DFT results

According to PBE0, Ta3N5 (space group Cmcm) (remark: without LO-TO splitting) has a highest Γ-point phonon frequency of 913 cm-1. As measured, Ta3N5 (orthorhombic Ta3N5, Cmcm) has a highest zone-centre phonon of 910 cm⁻¹ (film, 300 K, Raman spectroscopy).

According to PET-MAD, harmonic, on a structure that the potential relaxed and DFT didn't, rock-salt CdO (remark: without LO-TO splitting) has a highest Γ-point phonon frequency of 273 cm-1. As measured, it has a highest zone-centre phonon of 262 cm⁻¹ (rocksalt, infrared measurements).

According to optB88-vdW, rock-salt RbBr (space group Fm-3m, no. 225) (remark: without LO-TO splitting) has a highest Γ-point phonon frequency of 94 cm-1. Measurements on RbBr (Fm-3m) find a highest zone-centre phonon of 88 cm⁻¹ (film, far-infrared transmission).

According to r²SCAN-L, tetragonal ZrSiS (space group P4/nmm, no. 129) (remark: without LO-TO splitting) has a highest Γ-point phonon frequency of 343 cm-1. When ZrSiS (P4/nmm) is measured, the highest zone-centre phonon is 347 cm⁻¹ (tetragonal PbFCl-type, single crystal, 300 K, Raman spectroscopy).

According to HSE06, YAG (Y3Al5O12) (space group Ia-3d, no. 230) (remark: without LO-TO splitting) has a highest Γ-point phonon frequency of 871 cm-1. Measurements on it find a highest zone-centre phonon of 857 cm⁻¹ (garnet, powder, 300 K, Raman spectroscopy).

According to r²SCAN0, 2H-SnS2 (space group P-3m1, no. 164) (remark: without LO-TO splitting) has a highest Γ-point phonon frequency of 359 cm-1. When it is measured, the highest zone-centre phonon is 339 cm⁻¹ (single crystal, room-temperature far-infrared reflectivity).

According to r²SCANh, orthorhombic Cs2SO4 (space group Pnma, no. 62) (remark: without LO-TO splitting) has a highest Γ-point phonon frequency of 1156 cm-1.

At the revPBE level, K2SO4 (space group Pnma) (remark: without LO-TO splitting) shows a highest Γ-point phonon frequency of 1101 cm-1. When it is measured, the highest zone-centre phonon is 1146 cm⁻¹ (powder, Raman).

According to HSE06, Rb2ZrF6 (space group P-3m1) (remark: without LO-TO splitting) has a highest Γ-point phonon frequency of 579 cm-1.

At the r²SCAN+D4 level, BiCu3S3 (space group P212121) (remark: without LO-TO splitting) shows a highest Γ-point phonon frequency of 356 cm-1. Experimentally, BiCu3S3 (P212121) has a highest zone-centre phonon of 331 cm⁻¹ (film, Raman).

According to LDA, orthorhombic WTe2 (remark: without LO-TO splitting) has a highest Γ-point phonon frequency of 239 cm-1.

According to r²SCANh, α-MoO3 (remark: without LO-TO splitting) has a highest Γ-point phonon frequency of 1086 cm-1. When MoO3 (Pnma) is measured, the highest zone-centre phonon is 992 cm⁻¹ (alpha, orthorhombic layered, 300 K, micro-Raman).